Computed values

With rSCAN, we obtain for Co$_{2}$NiSi$_{6}$ (P$\bar{3}$m1, trigonal) an average volume per atom of 12.6 Å^3/atom.
Calculations on CdHgTe$_{2}$ (Pmn2$_{1}$, orthorhombic) (1 GPa) with PBEsol+D3(BJ) yield an average volume per atom of 32.5 Å^3/atom.
With HISS, we obtain for Ti$_{2}$Rh (I4/mmm, tetragonal) ((001) plane strained biaxially by -3.6%) an average volume per atom of 14.4 Å^3/atom.
Calculations on half-Heusler MgPtSb (F$\bar{4}$3m, cubic) with LAK yield an average volume per atom of 21.3 Å^3/atom.
With r²SCAN, we obtain for Cs2PbCl3I (I4mm) an average volume per atom of 42.4 Å^3/atom.
Calculations on 8H-ZnS ((10$\bar{1}$0) plane strained biaxially by -1.2%) with GGA-PBEsol yield an average volume per atom of 18.9 Å^3/atom. When unstrained ZnS (8-layer polytype, P63mc) is measured, the volume is 19.71 Å³/atom (diffraction).
With HSE, we obtain for SrCaPbSnO6 (Pc) an average volume per atom of 13.4 Å^3/atom.
Calculations on IrAl7 (Pmmm) with HSE yield an average volume per atom of 15.2 Å^3/atom.
With GGA-PBEsol, we obtain for Nb$_{4}$Se$_{3}$S (P$\bar{6}$m2, hexagonal) an average volume per atom of 16.9 Å^3/atom.
With DFT-LDA, we obtain for γ-InSe (R3m, rhombohedral) an average volume per atom of 28.2 Å^3/atom.
Calculations on FeCo$_{2}$Ni$_{5}$ (P2/m, monoclinic) with EAM (force field) yield an average volume per atom of 11.0 Å^3/atom.
Calculations on LaAg$_{2}$Al$_{3}$ (P6/mmm, hexagonal) with r2SCAN+rVV10 yield an average volume per atom of 19.6 Å^3/atom.
Calculations on Ru$_{2}$GaGe (Fm$\bar{3}$m, cubic) with HSE yield an average volume per atom of 13.3 Å^3/atom.
With r²SCAN, we obtain for B27 TiSi ((001) plane strained biaxially by +1%) an average volume per atom of 15.0 Å^3/atom.
Calculations on PdAgO$_{2}$ (P2/m, monoclinic) with r²SCAN yield an average volume per atom of 13.2 Å^3/atom.
Calculations on LaNiAs (I41md) with MS-PBEl yield an average volume per atom of 20.3 Å^3/atom.
Calculations on VGaRu$_{2}$ (P4/mmm, tetragonal) with SevenNet-l3i5 (machine-learned potential) yield an average volume per atom of 13.8 Å^3/atom.
Calculations on ZrTeS$_{4}$ (C2/m, monoclinic) with DFT-LDA yield an average volume per atom of 22.3 Å^3/atom.
Calculations on Hf$_{7}$Ir (I4/mmm, tetragonal) with HSE yield an average volume per atom of 20.8 Å^3/atom.
With PET-MAD-S 1.6 (machine-learned potential), we obtain for fcc Ir (Fm-3m) an average volume per atom of 14.3 Å^3/atom. When it is measured, the volume is 14.15 Å³/atom (diffraction).
Calculations on AgGaSeTe (Cc, monoclinic) (1.5 GPa) with GGA-PBEsol yield an average volume per atom of 26.3 Å^3/atom.
Calculations on WAg2Ni (P4/mmm) with r²SCAN yield an average volume per atom of 15.3 Å^3/atom.
Calculations on NbVB2 (Pmc21) with r²SCAN yield an average volume per atom of 10.3 Å^3/atom.
Calculations on V$_{3}$B$_{4}$ (Immm, orthorhombic) with SevenNet-l3i5 (machine-learned potential) yield an average volume per atom of 8.6 Å^3/atom. In the lab, V3B4 (Immm) shows a volume of 8.62 Å³/atom (295 K, diffraction).
Calculations on In$_{3}$AlP$_{4}$ (R3m, rhombohedral) with SOGGA yield an average volume per atom of 23.8 Å^3/atom.
With r²SCAN, we obtain for Mg$_{2}$GeSiP$_{4}$ (I$\bar{4}$, tetragonal) an average volume per atom of 21.4 Å^3/atom.
Calculations on Ag$_{4}$Al$_{4}$S$_{5}$O$_{3}$ (P1, triclinic) with HSE yield an average volume per atom of 18.4 Å^3/atom.
With PET-OMat-S+D3(BJ) (machine-learned potential), we obtain for half-Heusler TiCoAs (F$\bar{4}$3m, cubic) (12 GPa) an average volume per atom of 13.3 Å^3/atom.
Calculations on 2H graphite (C) ([1$\bar{1}$00] axis strained uniaxially by +1%) with DFT-LDA yield an average volume per atom of 8.7 Å^3/atom. Measurements on unstrained C (P63/mmc) find a volume of 8.82 Å³/atom (diffraction).
Calculations on NbW$_{5}$V$_{2}$ (I4/mmm, tetragonal) with PET-OMAD-S (machine-learned potential) yield an average volume per atom of 15.2 Å^3/atom.
With PBEsol+U, we obtain for chalcopyrite ZnSnAs$_{2}$ ([001] axis strained uniaxially by -0.8%) an average volume per atom of 24.7 Å^3/atom. In experiments on unstrained ZnSnAs2 (I-42d), the volume is 25.04 Å³/atom (diffraction).
Calculations on Ga4SbAsBi2 (I-4) with GGA-PBEsol yield an average volume per atom of 28.4 Å^3/atom.